Computed values

Task: estimate the GGA-PBEsol result for ordered Si0.5Ge0.5 (P-3m1).
Answer: volume 21 Å³/atom

Task: estimate the PET-MAD-S 1.6 (machine-learned potential) result for Mo3W2Ta (Pm) (-0.75% [100] uniaxial strain).
Answer: volume 16 Å³/atom

Task: estimate the DFT-LDA result for TaAsI (P3m1).
Answer: volume 23 Å³/atom

Q: What does PET-OMat-S (machine-learned potential) give for Ta2O5 (I4/mmm)?
A: The volume is 19 Å³/atom.
In experiments on Ta2O5 (Pmmm), the volume is 12.73 Å³/atom (diffraction).

Q: What does GGA-PBEsol give for TaTiSi4 (F222) ((010) in-plane biaxial strain of -1%)?
A: The volume is 14 Å³/atom.

Task: estimate the GGA-PBEsol result for Sn2GePb5 (Pmm2) ((001) in-plane biaxial strain of +2%).
Answer: volume 37 Å³/atom

Task: estimate the GGA-PBE result for V2CdO6 (Fm-3m).
Answer: volume 12 Å³/atom
When V2CdO6 (C2/m) is measured, the volume is 12.01 Å³/atom (diffraction).

Task: estimate the PET-MAD-S 1.6 (machine-learned potential) result for CuScS2 (P3m1).
Answer: volume 18 Å³/atom
Measurements on CuScS2 (P3m1) find a volume of 18.40 Å³/atom (diffraction).